First-principles data

PdCu$_{4}$ (C2/m) by PET-OMat-S (machine-learned potential) -> lowest optical phonon frequency at Γ (imaginary shown as negative) 139.6 cm⁻¹
Ir3Ni5Si8 (Cm) by hybrid DFT (HSE06) -> average DOS within approximately ±0.4 eV of the Fermi level 0.143 states/eV per atom
A15 Mo3Pt (Pm-3n), V substituting for Mo, 1 in 24 by rev-vdW-DF2 -> average DOS within approximately ±0.4 eV of the Fermi level 1.017 states/eV per atom
CeCuOS (P4/nmm) by DFT (r2SCAN) -> average DOS within approximately ±0.4 eV of the Fermi level 0.695 states/eV per atom, electron spin polarization in an energy window around E$_{F}$ 97.77 %, max. atomic spin moment m$_{s}$ 0.942 Bohr magnetons
Mo$_{2}$S$_{3}$Se (Pmc2$_{1}$), neutral Se$_{S}$ center (site 2 of 3), 24-atom cell by GW (G0W0 from r2SCAN) -> theoretical width of the largest electronic gap close to E$_{F}$ 1.316 eV, theoretical energy gap between occupied and unoccupied states 1.316 eV [experiment: Mo2S3Se (alloy, P63/mmc): optical gap 1.79 eV (1 layer, photoluminescence)]
CeTeCl, film, in (001) orientation,, about 8 Å thick, with Se for the outermost Te by DFT (LDA) (remark: doubtful) -> work function Φ 4.77 eV
V6Mo, (100) film, about 9 Å thick ({332} on the underlying cubic axes) by DFT-PBEsol -> theoretical bandgap energy 0.00 eV
La$_{2}$Ag$_{3}$CuSn$_{4}$ (P$\bar{4}$m2) by hybrid DFT (HSE06) -> average DOS within approximately ±0.4 eV of the Fermi level 0.306 states/eV per atom
Cd$_{4}$HgSeTe$_{4}$ (Imm2) by hybrid DFT (HSE06) -> V/N 34.1 Å3/atom
Sr$_{2}$CaMg$_{3}$ (P4/mmm) by MACE-MPA-0 (machine-learned potential) -> V/N 34.7 Å3/atom
Co$_{6}$PdNi (P3m1), (11$\bar{2}$0) face, 3.8 Å film by SevenNet-0 (machine-learned potential) -> E$_{surf}$ 2.18 J m-2
SrMgZn, film, in (001) orientation,, about 8 Å thick (on the ordered crystal's own axes), with Ba for the outermost Sr by DFT-PBEsol -> average DOS within approximately ±0.2 eV of the Fermi level 0.827 states/eV per atom
Sc$_{3}$GaO, film, in (110) orientation,, about 13 Å thick (on the ordered crystal's own axes), with In for the outermost Sc by DFT (r2SCAN) -> work function Φ 4.09 eV
SnPt$_{3}$Se$_{8}$ (P$\bar{3}$m1), neutral Va$_{Pt}$ center (site 2 of 2), 36-atom cell, from the pure elements by rVV10 -> formation energy 2.78 eV
AgCuNiSn (Ama2), (010) surface, 13.4 Å film by WC (remark: doubtful: it includes the strain energy of another functional's geometry) -> E$_{surf}$ 0.99 J m-2
ZrNi$_{3}$Ge$_{2}$Si$_{2}$ (Pm) by MGGAC -> average DOS within approximately ±0.4 eV of the Fermi level 0.404 states/eV per atom
BeZnSn$_{2}$As$_{4}$ (I$\bar{4}$) by DFT (r2SCAN) -> V/N 23.7 Å3/atom
Sr$_{2}$RuCuO$_{6}$ (R3) by SevenNet-l3i5 (machine-learned potential) (remark: doubtful) -> highest phonon frequency at q = 0 for the cell used in the calculation 581.3 cm⁻¹
CrSb$_{3}$S$_{8}$ (R$\bar{3}$m) by mBEEF -> average DOS within approximately ±0.4 eV of the Fermi level 0.295 states/eV per atom, electron spin polarization in an energy window around E$_{F}$ -10.71 %, max. atomic spin moment m$_{s}$ 2.768 Bohr magnetons
CsMnCl$_{3}$ (R3m), In$_{Mn}$ center (site 2 of 3), 1 in 6 by PBEsol+DMFT -> largest persistent d-electron local moment in the paramagnet 4.848 Bohr magnetons, highest instantaneous on-site magnetic moment of the d electrons 4.863 Bohr magnetons
Sc$_{3}$FeGa$_{3}$Sn$_{2}$ (P$\bar{6}$2m), (10$\bar{1}$0) face, 6.0 Å film by hybrid DFT (HSE06) -> average DOS within approximately ±0.2 eV of the Fermi level 0.373 states/eV per atom
IrAl$_{3}$ (P4$_{2}$/mnm), (100) face, 9.8 Å film by hybrid DFT (HSE06) -> theoretical bandgap energy 0.00 eV
Cd2HgO3 (R-3m), (11-20) surface, 5.1 Å film by hybrid DFT (HSE06) -> average nearest-neighbor distance 2.065 Å, vertical distance between the film's topmost and bottommost nuclei 3.678 Å, shortest interatomic distance d$_{min}$ 1.947 Å
Au5Ag (P4/mmm), neutral C interstitial, 24-atom cell by r2SCAN+SOC -> average DOS within approximately ±0.4 eV of the Fermi level 0.313 states/eV per atom
RbLiCdS2 (C2/m), (010) surface, 8.4 Å film by DFT (r2SCAN) -> theoretical bandgap energy 2.29 eV
Mg$_{2}$RuSn (P6$_{3}$/mmc), neutral Mg$_{Ru}$ center, 32-atom cell, from the pure elements by DFT (LDA) (remark: doubtful: it includes the strain energy of another functional's geometry) -> formation energy 0.38 eV
In$_{3}$AlAs$_{4}$ (R3m), neutral Va$_{As}$ center (site 6 of 8), 48-atom cell by r2SCAN+D3(BJ)-ATM (remark: doubtful) -> cell spin magnetic moment 0.333 Bohr magnetons, max. atomic spin moment m$_{s}$ 0.045 Bohr magnetons
Ti$_{4}$C$_{3}$S (P6$_{3}$/mmc), N$_{C}$ center (site 2 of 2), 5.56% N by DFT (LDA) -> average DOS within approximately ±0.4 eV of the Fermi level 0.306 states/eV per atom
RuCo$_{2}$NiAl$_{4}$ (P4/mmm), neutral N$_{i}$ center, 32-atom cell by DFT (r2SCAN) -> maximum atomic displacement in the host lattice 0.343 Å
HfZr$_{2}$TaSe$_{8}$ (C2/m), Sb$_{Se}$ center (site 4 of 4), 1 in 16 by DFT (LDA) -> average DOS within approximately ±0.4 eV of the Fermi level 0.402 states/eV per atom
SrMgIrO$_{6}$ (P312), neutral Va$_{O}$ center, 27-atom cell by DFT (r2SCAN) -> avg. 1NN radial relaxation around the defect (+ outward, − inward) 0.277 Å, maximum atomic displacement in the host lattice 0.380 Å
alpha-MnO$_{2}$, (110) face, 13.7 Å film by hybrid DFT (HSE06) (remark: not the ground state) -> average nearest-neighbor distance 1.851 Å, vertical distance between the film's topmost and bottommost nuclei 12.91 Å, shortest interatomic distance d$_{min}$ 1.800 Å